Computed values

r2SCAN+rVV10 predicts that Mn2Br3Cl3 in R3 has a maximum local magnetic moment of 4.30 Bohr magnetons, a J_s of 0.46 T and an energy advantage of parallel spin alignment over the best alternative arrangement of 7 meV per magnetic atom.
DFT (r2SCAN) gives LuSeCl in Pmmn an average volume per atom of 28.3 Å³ per atom.
hybrid DFT (HSE06) predicts that Cu4Se5W in I-4, no. 82 has a calculated E_gap of 1.89 eV.
DFT (r2SCAN) predicts that CLi2S2Sc2 in R-3m, no. 166 has an E_form of -1.45 eV/atom.
DFT (PBE) gives MoRe2Te4 in P-1, no. 2 a ρ of 8.92 g/cm3 and a cohesive energy of 4.70 eV/atom.
DFT (PBE) predicts that As2Cs2Pd in Cmcm, no. 63 has a calculated E_gap of 0.00 eV.
DFT (r2SCAN) predicts that Hf6NiTe2 in P-62m, no. 189 has an E_form of -0.50 eV/atom.
DFT (r2SCAN) predicts that RbSbSr in P4/nmm, no. 129 has an average volume per atom of 46.1 Å³ per atom.
r2SCAN+rVV10 predicts that chalcopyrite AgGaTe2 has an incompressibility of 49 GPa. When it is measured, the bulk modulus is 41.21 GPa (powder).
DFT (r2SCAN) gives MoNaO4Rb in P2_1, no. 4 an incompressibility of 26 GPa.
r2SCAN+rVV10 predicts that YbOCl in P4/nmm (remark: the magnetic order is undecided) has a maximum local magnetic moment of 0.91 Bohr magnetons, a J_s of 0.00 T and an energy advantage of parallel spin alignment over the best alternative arrangement of -1 meV per magnetic atom. Experiment gives YbOCl (layered trigonal R-3m) a saturation moment per atom of 0.5333 μB (single crystal, in a saturating field, along c, 1.8 K, vibrating sample magnetometry).
r2SCAN+U+rVV10 predicts that MnB2O4 in C2/c has an E_form of -2.50 eV/atom.